Calculated properties

- orthorhombic AgNi2MgGe2 (100) surface [Pmn2_1, No. 31], film thickness 4.0 Å: DFT (PBE) average DOS within approximately ±0.2 eV of the Fermi level 0.638 states/eV per atom
- monoclinic NiRuGeSi (001) surface [P2_1, No. 4], film thickness 14.1 Å: DFT (PBE) (remark: doubtful: it includes the strain energy of another functional's geometry) γ_surf 1.6 J/m^2
- In2AlGaO6 [Cm]: SCAN (remark: doubtful: it includes the strain energy of another functional's geometry) mixing energy relative to InGaO3 and InAlO3 in the Cm structure -2.131 meV per atom
- rhombohedral MgGaAlO4 (11-20) surface [R3m, No. 160], film thickness 6.3 Å: DFT (PBEsol) EA 3.6 eV
- BaSe2 [C2/c], (010) surface, 12.0 Å film: DFT (PBE) (remark: doubtful: it includes the strain energy of another functional's geometry) γ_surf 0.6 J/m^2
- monoclinic InScN2 [C2/m, No. 12]: DFT (PBEsol) unit cell dimension a 10.68 angstrom, lattice parameter b 3.231 angstrom, c-axis length 9.109 angstrom, ρ 6.593 g/cm³, nearest-neighbor distance averaged over all atoms 2.239 angstrom, cell angle beta (conventional cell) 115.5 °
- ferroelectric lithium metaniobate [R3c, No. 161]: DFT (PBE) calculated bandgap energy 3.5 eV [lab value: optical gap = 3.85 eV (optical absorption)]
- monoclinic TaTi3Si8 [Cm, No. 8], neutral carbon in an interstitial position, 24-atom host supercell: DFT (PBEsol) largest atomic shift in the host crystal 0.259 angstrom
- BiSbTe3, sheet: RPBE EA 4.2 eV
- cubic PtSc2Li [Fm-3m, No. 225], titanium substitutional on scandium, on 1 of 16 sublattice sites: DFT (PBEsol) average DOS within approximately ±0.4 eV of the Fermi level 0.693 states/eV per atom
- trigonal Fe2Mn [P-3m1, No. 164]: PET-OMat-S (machine-learned potential) mean atomic volume 11 Å3/atom
- monoclinic LaTaO4 (lanthanum orthotantalate) [C2/c, No. 15], neutral lithium in an interstitial position, 24-atom host supercell: HSE03 calculated maximum gap around the Fermi energy 4.560 eV, calculated HOMO-LUMO gap 0.167 eV, total magnetic moment per cell 0.997 Bohr magnetons, maximum site-projected spin moment 0.413 Bohr magnetons
- monoclinic ZnWO4 (zinc tungsten oxide) [C2/c, No. 15], 2D sheet, 1 ML: optB86b-vdW EA 4.3 eV
- trigonal AlGa2Sb3 [P3m1, No. 156]: DFT (r2SCAN) E_f -0.2 eV per atom
- 1T-tantalum disulphide, 2D sheet, 2 ML: DFT (PBE) average DOS within approximately ±0.2 eV of the Fermi level 0.486 states/eV per atom
- monoclinic Y2GeSiO7 [Cm, No. 8], chlorine substitutional on oxygen (site 5 of 5), on 1 of 21 sublattice sites: DFT (PBE) unit cell dimension a 7.059 angstrom, lattice parameter b 9.131 angstrom, c-axis length 4.985 angstrom, d_avg (doped site to nearest atom) 2.103 angstrom, volume change per atom 2.541 %
- orthorhombic W2GeSi3 [Cmmm, No. 65], neutral vacant silicon site (next to 2 Ge, 3 Si and 5 W), 24-atom cell, μi = μi(pure element): DFT (r2SCAN) (remark: doubtful: it includes the strain energy of another functional's geometry) ΔEf 2.2 eV
- SnSSe [P21/m], sheet, 2 layers: PET-MAD-S 1.6+D3(BJ) (machine-learned potential) cleavage energy Ecl 0.3 J/m^2
- L11 PtCo (11-20) surface, film thickness 6.8 Å: DFT (PBE) vacuum work function 4.8 eV
- rhombohedral ZnHg4Se5 (11-20) surface [R3m, No. 160], film thickness 6.4 Å: DFT (PBEsol) nearest-neighbor distance averaged over all atoms 2.544 angstrom, film thickness (nucleus to nucleus) 4.734 angstrom, shortest nearest-neighbor distance 2.387 angstrom
- rhombohedral Co3Ta (0001) surface [R-3m, No. 166], film thickness 4.1 Å: DFT (r2SCAN) (remark: doubtful: it includes the strain energy of another functional's geometry) γ_surf 2.5 J/m^2
- AuBe [P213]: DFT (PBE) (remark: doubtful) average DOS within approximately ±0.4 eV of the Fermi level 0.191 states/eV per atom
- monoclinic PbSbS2Br [C2/m, No. 12]: DFT (r2SCAN) calculated bandgap energy 1.4 eV
- monoclinic Al2GaIn2P5 [Cm, No. 8], neutral vacant aluminum site (site 2 of 2), 30-atom host supercell: DFT (r2SCAN) (remark: doubtful: the moment doesn't fit the electron count, so bands are partly filled on this k-mesh) total magnetic moment per cell 2.75 Bohr magnetons, maximum site-projected spin moment 0.335 Bohr magnetons